First-principles data

Within SCAN, AlNbRu (P-6m2) is found to have a calculated band gap of 0.00 eV. Within MACE-MPA-0+D3(BJ) (machine-learned potential), Mg5S4Te (R3m) is found to have an enthalpy of formation of -1.33 eV/atom. BrI5InNaSr2 (P1) was studied in DFT-PBEsol, where its V/N equals 42.0 Å³ per atom. Within CHGNet 0.3.0 (machine-learned potential), AlGaN2 (R3m) is found to have a V/N of 11.2 Å³ per atom. GaPdSn (F-43m) was studied in DFT-PBEsol, where its second-order elastic constant C44 equals 26.54 GPa, its Poisson's ratio (Hill) equals 0.388, its longitudinal wave velocity of the polycrystalline aggregate equals 3.952 km s⁻¹, its S-wave velocity of the polycrystalline material equals 1.693 km s⁻¹ and its Debye temperature Θ_D from the average sound velocity equals 211.0 K. AlAsGaSb (R3m) (-1% biaxial strain in the (0001) plane) was studied in DFT-r2SCAN, where its relative change in the (0001) interplanar spacing equals 0.482 %. CuLuSi (P6_3mc) was studied in DFT-HSE06 (remark: without LO-TO splitting), where its maximum zone-center phonon frequency (no LO-TO splitting) equals 322 1/cm. Within rVV10, TiS2 (P63mc) is found to have a V/N of 19.9 Å³ per atom. Measurements on TiS2 (C2/m) find a volume of 39.12 Å³/atom (diffraction). Al2CoCu (Fm-3m) was studied in WC, where its V/N equals 12.0 Å³ per atom. Within DFT-PBEsol, LiNaPRb (R3m) is found to have a bulk modulus B of 17 GPa. Within DFT-HSE06, Co2GeZn2 (P-3m1) (-2.4% uniaxial strain along [11-20]) is found to have a V/N of 13.2 Å³ per atom. A15 PtV3 (Pm-3n) was studied in MACE-MPA-0 (machine-learned potential), where its V/N equals 13.9 Å³ per atom. Measurements on PtV3 (Pm-3n) find a volume of 13.95 Å³/atom (diffraction).